First-principles data

lithium zinc phosphide (#186) by WC → mean atomic volume 14.7 Å³/atom [experimental value: LiZnP (F-43m): volume 16.08 Å³/atom (diffraction)]
Ag2ScGe (P4/mmm) by r2SCAN → mean atomic volume 18.3 Å³/atom
MgTiIrZn (F-43m) by PBEsol → mean atomic volume 14.9 Å³/atom
SnCu10Ge (#12) by r2SCAN → mean atomic volume 12.6 Å³/atom
Zn3MnTe4 (#111), ε_biax = -1.6% in the (110) plane by HSE06 → mean atomic volume 29.3 Å³/atom
NiRu2Ti (#123) by r²SCAN+rVV10 → mean atomic volume 13.0 Å³/atom
Sc2Si2S7 (#12) by PBEsol → mean atomic volume 21.7 Å³/atom
Na3F2Cl (#164) by PET-MAD-S 1.6 (machine-learned potential) → mean atomic volume 15.1 Å³/atom
Sn2S3Te (#164), ε_biax = +1% in the (0001) plane by HSE06+D3(BJ) → mean atomic volume 24.3 Å³/atom
Cd2Ir (#225) by LDA → mean atomic volume 19.8 Å³/atom
AlGa2CdLa (#119) by PET-OMat-S (machine-learned potential) → mean atomic volume 21.9 Å³/atom
BaSrGa2 (P4/mmm) by PET-MAD-S 1.6 (machine-learned potential) → mean atomic volume 31.4 Å³/atom
PdTa8 (#139) by OFR2 → mean atomic volume 17.4 Å³/atom
AlGaAs2 (#156), ε_biax = +1.5% in the (0001) plane by optPBE-vdW → mean atomic volume 24.5 Å³/atom
Zn3Ti2Hf (#164) by r2SCAN → mean atomic volume 16.1 Å³/atom
BiNa2KO4 (#121) by PET-OMAD-S (machine-learned potential) → mean atomic volume 17.1 Å³/atom